Measurements on WN (hP2, P-6m2) at ambient pressure find a = 2.9 Å. Measurements on WN (hexagonal, P-6m2) at ambient pressure find a density of 15940 kg/m³.
Q: What does DFT (PBE) give for WC-type WN (at p = 8 GPa)?
A: The lattice parameter along the a axis is 2.844 Å, the lattice parameter c is 2.887 Å, the theoretical density is 16.25 g/cm³, the average nearest-neighbor distance ⟨dNN⟩ is 2.186 Å and the shortest W nearest-neighbor distance is 2.186 Å.

In the lab, NaFe4Sb12 (Im-3) shows a = 9.176 Å (skutterudite).
Q: What does DFT (r2SCAN) give for NaFe₄Sb₁₂ skutterudite?
A: The lattice parameter along the a axis is 9.185 Å, the theoretical density is 7.319 g/cm³ and the average nearest-neighbor distance ⟨dNN⟩ is 2.619 Å.

Task: estimate the DFT (PBE) result for Al₂PAs [P3m1, no. 156] (at p = 1.5 GPa).
Answer: lattice parameter along the a axis 3.939 Å, lattice parameter c 12.94 Å, theoretical density 3.054 g/cm³, average nearest-neighbor distance ⟨dNN⟩ 2.402 Å, minimum first-shell distance around P 2.378 Å and maximum first-shell bond length around phosphorus 2.397 Å

Task: estimate the DFT-LDA result for VTiCN [R3m, no. 160] (-1.5% [0001] uniaxial strain).
Answer: lattice parameter along the a axis 2.936 Å, lattice parameter c 14.18 Å, theoretical density 5.874 g/cm³, average nearest-neighbor distance ⟨dNN⟩ 2.053 Å, minimum first-shell distance around C 2.033 Å and maximum first-shell bond length around carbon 2.081 Å

Q: What does DFT (r2SCAN) give for Zr3TiO6Te2 [Pm] (+1.6% biaxial strain in the (010) plane)?
A: The lattice parameter along the a axis is 6.244 Å, the cell length b is 3.606 Å, the lattice parameter c is 9.271 Å, the theoretical density is 5.374 g/cm³, the average nearest-neighbor distance ⟨dNN⟩ is 2.136 Å and the minimum first-shell distance around Te is 2.721 Å.

Task: estimate the DFT (PBE) result for Pb3Zr2TiO9 [Amm2].
Answer: lattice parameter along the a axis 4.103 Å, cell length b 5.826 Å, lattice parameter c 17.94 Å, theoretical density 7.713 g/cm³ and average nearest-neighbor distance ⟨dNN⟩ 2.072 Å

Task: estimate the DFT (PBEsol) result for HfZr3Ti2N6 [Cm].
Answer: lattice parameter along the a axis 10.39 Å, cell length b 3.144 Å, lattice parameter c 8.887 Å, theoretical density 7.986 g/cm³, average nearest-neighbor distance ⟨dNN⟩ 2.180 Å and β angle of the conventional unit cell 115.2 deg

In the lab, SiO2 (amorphous, fused quartz) shows a density of 2200 kg/m³, or 2.2 g/cm³ (298 K).
Task: estimate the DFT (PBEsol) result for SiO₂ [I-4m2, no. 119].
Answer: lattice parameter along the a axis 7.221 Å, lattice parameter c 12.17 Å, theoretical density 1.572 g/cm³, average nearest-neighbor distance ⟨dNN⟩ 1.622 Å and shortest Si nearest-neighbor distance 1.616 Å

Q: What does DFT (PBEsol) give for Fe₂PtNi₅ [Pmm2, no. 25] (+2% [001] uniaxial strain)?
A: The lattice parameter along the a axis is 3.545 Å, the cell length b is 3.545 Å, the lattice parameter c is 14.45 Å, the theoretical density is 10.98 g/cm³, the average nearest-neighbor distance ⟨dNN⟩ is 2.482 Å and the minimum first-shell distance around Ni is 2.468 Å.

Q: What does DFT (PBE) give for SrV₂C₂ [P4mm, no. 99] (non-spin-polarized)?
A: The lattice parameter along the a axis is 3.815 Å, the lattice parameter c is 5.819 Å, the theoretical density is 4.186 g/cm³ and the average nearest-neighbor distance ⟨dNN⟩ is 2.119 Å.

Task: estimate the rev-vdW-DF2 result for GeSb₂S₄ [R3m, no. 160] (under biaxial strain of -2.4% in the (0001) plane).
Answer: lattice parameter along the a axis 3.772 Å, lattice parameter c 38.78 Å, theoretical density 4.634 g/cm³, average nearest-neighbor distance ⟨dNN⟩ 2.641 Å, minimum first-shell distance around S 2.499 Å and maximum first-shell bond length around sulfur 2.894 Å

Q: What does rev-vdW-DF2 give for InB₅As₆ [Amm2, no. 38] (remark: doubtful)?
A: The lattice parameter along the a axis is 7.224 Å.

Measurements on TiO2 (P42/mnm) at ambient pressure find a = 4.59, c = 2.96 Å (powder, X-ray diffraction). Measurements on TiO2 (rutile, P42/mnm) at ambient pressure find a density of 4.24 g/cm³ (specific gravity).
Task: estimate the DFT (PBE) result for rutile TiO2 [P42/mnm] (at 2.5 GPa).
Answer: lattice parameter along the a axis 4.624 Å, lattice parameter c 2.961 Å, theoretical density 4.189 g/cm³, average nearest-neighbor distance ⟨dNN⟩ 1.956 Å, minimum first-shell distance around O 1.956 Å and maximum first-shell bond length around oxygen 1.991 Å

Q: What does PBE+U give for Eu6Ag8Cu15 [Fm-3m]?
A: The lattice parameter along the a axis is 12.90 Å.

Task: estimate the DFT (PBE) result for Ba₃ZrSn₂O₉ [P4/mmm, no. 123].
Answer: lattice parameter along the a axis 4.204 Å, lattice parameter c 12.54 Å, theoretical density 6.630 g/cm³, average nearest-neighbor distance ⟨dNN⟩ 2.263 Å, minimum first-shell distance around Ba 2.943 Å and maximum first-shell bond length around barium 2.985 Å

Experimentally, CoS2 (Pa-3) has a = 5.535 Å and a density of 4.8213 g/cm³ (300 K).
Task: estimate the DFT (PBEsol) result for pyrite CoS₂.
Answer: lattice parameter along the a axis 5.397 Å, theoretical density 5.199 g/cm³, average nearest-neighbor distance ⟨dNN⟩ 2.206 Å, minimum first-shell distance around Co 2.252 Å and maximum first-shell bond length around cobalt 2.252 Å

Task: estimate the DFT (r2SCAN) result for TiSiN₂O [Cc, no. 9] (under biaxial strain of +1.2% in the (010) plane).
Answer: lattice parameter along the a axis 9.660 Å, cell length b 5.725 Å, lattice parameter c 5.145 Å, theoretical density 2.800 g/cm³, average nearest-neighbor distance ⟨dNN⟩ 1.712 Å and minimum first-shell distance around Ti 1.828 Å

Task: estimate the DFT (PBEsol) result for SiGe [Pmma, no. 51] (under biaxial strain of -1% in the (100) plane).
Answer: lattice parameter along the a axis 3.938 Å, cell length b 3.884 Å, lattice parameter c 5.476 Å, theoretical density 3.994 g/cm³, average nearest-neighbor distance ⟨dNN⟩ 2.370 Å and minimum first-shell distance around Ge 2.381 Å

In experiments on Ni2In3 (P-3m1) at ambient pressure, a = 4.39 Å (experimental value quoted from a crystallographic compilation).
Q: What does DFT (PBEsol) give for Ni₂In₃ [P-3m1, no. 164] (at p = 3 GPa)?
A: The lattice parameter along the a axis is 4.318 Å, the lattice parameter c is 5.234 Å, the theoretical density is 9.076 g/cm³, the average nearest-neighbor distance ⟨dNN⟩ is 2.597 Å, the minimum first-shell distance around Ni is 2.596 Å and the maximum first-shell bond length around nickel is 2.900 Å.

Q: What does DFT (PBE) give for InGaAlAs₃ [P3m1, no. 156] (under biaxial strain of -3% in the (0001) plane)?
A: The lattice parameter along the a axis is 4.029 Å, the lattice parameter c is 20.85 Å, the theoretical density is 4.942 g/cm³, the average nearest-neighbor distance ⟨dNN⟩ is 2.494 Å, the minimum first-shell distance around As is 2.471 Å and the maximum first-shell bond length around arsenic is 2.660 Å.

Q: What does DFT (PBE) give for Ge3Sn3Si2 [Cm] (at 3 GPa)?
A: The lattice parameter along the a axis is 10.35 Å, the cell length b is 4.195 Å, the lattice parameter c is 10.09 Å, the theoretical density is 4.776 g/cm³, the average nearest-neighbor distance ⟨dNN⟩ is 2.483 Å and the minimum first-shell distance around Sn is 2.562 Å.

Experiment gives MgSiO3 (pyroxene) a density of 3.21 g/cm³ (298 K, magnesium end-member).
Q: What does DFT (r2SCAN) give for MgSiO₃ [Cm, no. 8]?
A: The lattice parameter along the a axis is 12.78 Å, the cell length b is 2.789 Å, the lattice parameter c is 5.833 Å, the theoretical density is 3.287 g/cm³, the average nearest-neighbor distance ⟨dNN⟩ is 1.734 Å and the β angle of the conventional unit cell is 102.7 deg.

Q: What does DFT (PBE) give for CdZnSnO₄ [Pmma, no. 51]?
A: The lattice parameter along the a axis is 6.269 Å, the cell length b is 3.306 Å, the lattice parameter c is 9.071 Å, the theoretical density is 6.368 g/cm³ and the average nearest-neighbor distance ⟨dNN⟩ is 2.061 Å.

When Sn2OF2 (C2/m) is measured, a = 9.296, b = 8.076, c = 5.074 Å (diffraction structure determination, on the paper's own axes). When unstrained Sn2OF2 (C2/m) is measured, the density is 5.11 g/cm³ (single crystal, measured density).
Task: estimate the rev-vdW-DF2 result for Sn₂OF₂ [C2/m, no. 12] (-0.75% [001] uniaxial strain).
Answer: lattice parameter along the a axis 9.248 Å, cell length b 7.919 Å, lattice parameter c 5.141 Å, theoretical density 5.192 g/cm³, average nearest-neighbor distance ⟨dNN⟩ 2.135 Å and minimum first-shell distance around O 2.078 Å

Q: What does DFT (r2SCAN) give for CdZnS2 [P3m1]?
A: The lattice parameter along the a axis is 3.969 Å, the lattice parameter c is 26.33 Å, the theoretical density is 4.474 g/cm³ and the average nearest-neighbor distance ⟨dNN⟩ is 2.404 Å.

When unstrained LaGa2 (AlB2 type (C32), P6/mmm) is measured, a = 4.33, c = 4.41 Å.
Task: estimate the DFT (PBEsol) result for LaGa₂ [P6/mmm, no. 191] (under biaxial strain of +1% in the (0001) plane).
Answer: lattice parameter along the a axis 4.339 Å, lattice parameter c 4.332 Å, theoretical density 6.543 g/cm³, average nearest-neighbor distance ⟨dNN⟩ 2.774 Å, minimum first-shell distance around La 3.312 Å and maximum first-shell bond length around lanthanum 3.312 Å

Q: What does PBE+D3(BJ) give for WMo₂ReS₈ [Pmm2, no. 25]?
A: The lattice parameter along the a axis is 3.137 Å, the cell length b is 12.07 Å, the lattice parameter c is 5.457 Å, the theoretical density is 6.579 g/cm³, the average nearest-neighbor distance ⟨dNN⟩ is 2.394 Å and the minimum first-shell distance around W is 2.400 Å.

Task: estimate the PBE+D3(BJ) result for MoSeTe [P-6m2] (-2.25% biaxial strain in the (0001) plane).
Answer: lattice parameter along the a axis 3.307 Å, lattice parameter c 13.34 Å, theoretical density 7.950 g/cm³, average nearest-neighbor distance ⟨dNN⟩ 2.612 Å, minimum first-shell distance around Se 2.534 Å and maximum first-shell bond length around selenium 2.534 Å

Task: estimate the DFT (PBE) result for a sheet of SnGeSe4.
Answer: lattice parameter along the a axis 3.748 Å, cell length b 6.505 Å, average nearest-neighbor distance ⟨dNN⟩ 2.626 Å and thickness between the outermost atoms 3.139 Å

Task: estimate the DFT (PBE) result for CoNi₂GeAl₂ [P4mm, no. 99] (+1.2% [110] uniaxial strain).
Answer: lattice parameter along the a axis 2.925 Å, lattice parameter c 8.604 Å, theoretical density 6.835 g/cm³, average nearest-neighbor distance ⟨dNN⟩ 2.493 Å, minimum first-shell distance around Ni 2.499 Å and maximum first-shell bond length around nickel 2.925 Å

Q: What does DFT (PBE) give for Ga₃Al₃NP₅ [Cm, no. 8]?
A: The lattice parameter along the a axis is 14.01 Å, the cell length b is 3.787 Å, the lattice parameter c is 8.995 Å, the theoretical density is 3.322 g/cm³, the average nearest-neighbor distance ⟨dNN⟩ is 2.233 Å and the β angle of the conventional unit cell is 105.9 deg.

Task: estimate the DFT (PBEsol) result for CrMoN2 [Pmm2].
Answer: lattice parameter along the a axis 2.705 Å, cell length b 2.765 Å, lattice parameter c 4.759 Å, theoretical density 8.208 g/cm³ and average nearest-neighbor distance ⟨dNN⟩ 2.074 Å